DFT results

HSE06@PBE run on rock-salt aluminum nitride (001) surface, 18.2 Å thick layer finished: electron affinity = 1.12 eV; vs measured: AlN (wurtzite, P63mc): electron affinity = 1.9 eV (298 K)
DFT (PBEsol) run on Bi2Sb2Se3Te3 (Cm), (010) surface, 8.4 Å film (remark: doubtful: it includes the strain energy of another functional's geometry) finished: surface energy = 0.47 J/m2
DFT (r2SCAN) run on GeSnO4 (001) surface (No. 14), 10.3 Å thick layer finished: ionization energy = 7.56 eV
DFT (PBEsol) run on Li-Zn compound LiZn3 (No. 194) (remark: doubtful) finished: density of states within about 0.4 eV of the Fermi level = 0.220 states/eV per atom
DFT (PBE) run on CsCl-type RuSi (Pm-3m) (remark: doubtful) finished: density of states within about 0.2 eV of the Fermi level = 0.121 states/eV per atom
DFT (PBEsol) run on rutile (titanium dioxide), (110)-oriented surface, 13.0 Å thick layer finished: electron affinity = 5.37 eV; vs measured: TiO2 (rutile, P42/mnm): electron affinity = 4 eV (single crystal, vacuum-reduced n-type, derived using Au work function 4.9 eV, Au Schottky barrier height)
DFT (PBEsol) run on monoclinic cesium dihydrogen phosphate (No. 11), O_i^{×} center, cell size N_atoms = 32 finished: net spin moment of the cell = 2 μB
MACE-MPA-0 (machine-learned potential) run on Zn3TeO2 (No. 36) finished: bulk modulus = 82 GPa
optB88-vdW run on MoWS2Te2 (P-6m2), neutral Te vacancy, under -0.75% of biaxial strain in the (0001) plane (on the ordered crystal's own axes), 24-atom cell, from the pure elements (remark: doubtful: it includes the strain energy of another functional's geometry) finished: formation energy = 0.74 eV
DFT (PBEsol) run on Mg3ZnCd2Te6 (P31m) finished: calculated band gap = 1.30 eV
SCAN run on PtNiSi2 (platinum nickel silicide) (No. 99), Ag_Pt center, on 1 of 8 sublattice sites (remark: doubtful: it includes the strain energy of another functional's geometry) finished: substitution energy = 2.86 eV
LDA (VWN) run on lead selenide (No. 63), two-dimensional structure, 2 layers thick finished: calculated band gap = 0.99 eV; vs measured: bulk PbSe (halite, Fm-3m): band gap = 0.27 eV
DFT (r2SCAN) run on L12 TiNi3 finished: volume = 11.4 Å³/atom; vs measured: TiNi3 (P63/mmc): volume = 11.67 Å³/atom (diffraction)
DFT (LDA) run on SnCdTe2 (tin cadmium telluride) (No. 166), (11-20)-oriented surface, 4.4 Å thick layer finished: surface energy = 0.28 J/m2
DFT (PBE) run on GeBi2Se2Te2 (No. 160), I_Se center (next to 6 Bi), on 1 of 8 sublattice sites (remark: doubtful: the k-points may have missed a band edge, or a crossing of bands) finished: calculated widest gap near the Fermi level = 0.272 eV, calculated gap between filled and empty levels = 0.000 eV
DFT (PBEsol) run on TiVO4 (titanium vanadium oxide) (No. 31), (100)-oriented surface, 3.7 Å thick layer finished: surface energy = 0.38 J/m2
DFT (PBE) run on Remeika phase La3Co4Sn13, Sn_Co^{×} center, 40-atom supercell, referenced to the pure elements (remark: doubtful: it includes the strain energy of another functional's geometry) finished: formation energy = 3.31 eV
RPBE run on HfGe2TiO8 (No. 65) finished: calculated widest gap near the Fermi level = 1.447 eV, calculated gap between filled and empty levels = 1.447 eV
DFT (r2SCAN) run on W2MoReS8 (tungsten molybdenum rhenium sulfide) (No. 25) finished: density of states within about 0.4 eV of the Fermi level = 0.221 states/eV per atom
DFT (LDA) run on CdCl2-type nickel(II) chloride finished: largest spin moment on one atom = 1.414 μB; vs measured: ordered moment = 2.11 μB (for Ni)
DFT (PBEsol) run on CdHgZn2P2Br2 (No. 25) finished: volume = 25.8 Å³/atom
PW91 run on Ta2CN (100) surface (No. 44), 6.0 Å thick layer (remark: doubtful: it includes the strain energy of another functional's geometry) finished: surface energy = 3.02 J/m2
DFT (PBE) run on InGaPSb (P3m1), (11-20) surface, 8.5 Å film finished: mean distance to the nearest neighbour = 2.522 Å, distance between the film's outermost nuclei = 7.682 Å, shortest distance between two atoms = 2.375 Å
revPBE run on zirconium dioxide, thin (010)-oriented layer, roughly 8 Å in thickness, outermost Zr sites occupied by Hf finished: calculated smallest direct gap = 1.947 eV
r2SCAN+rVV10 run on MgZn2Te3 (magnesium zinc telluride) (No. 44), V_Te^{×} center (next to 2 Mg and 2 Zn), 30-atom supercell, referenced to the pure elements finished: formation energy = 3.48 eV
PBE+D3(BJ) run on HfNbSe4 (hafnium niobium selenide) (No. 10), two-dimensional structure, 2 layers thick finished: cleavage energy = 0.56 J/m2
DFT (PBE) run on GaAl2Sb3 (gallium aluminum antimonide) (No. 156) finished: lattice constant a = 4.406 Å, lattice constant c = 10.77 Å
DFT (LDA) run on zinc-blende copper(I) chloride (110) surface, 9.6 Å thick layer (remark: doubtful: the cells may differ in a second way, such as a distortion that only some of them made, so their differences needn't come from the stated change) finished: ionization energy = 5.55 eV
DFT (PBEsol) run on Ti-Mo compound TiMo (No. 65), (100)-oriented surface, 9.4 Å thick layer finished: work function = 3.75 eV
DFT (PBE) run on Nb-Al compound Nb3Al5 (No. 47), V_Al^{×} center (site 1 of 4), 32-atom supercell, Nb-rich conditions (remark: doubtful: it includes the strain energy of another functional's geometry) finished: formation energy = 1.71 eV
r2SCANh run on Ga5P2As2Sb (No. 8) finished: calculated widest gap near the Fermi level = 0.507 eV, calculated gap between filled and empty levels = 0.507 eV
DFT (PBE) run on dicopper tin trisulfide (010) surface (No. 9), 11.3 Å thick layer finished: ionization energy = 4.79 eV; vs measured: Cu2SnS3 (Cc): ionisation energy = 5.18 eV (powder, photoemission yield spectroscopy)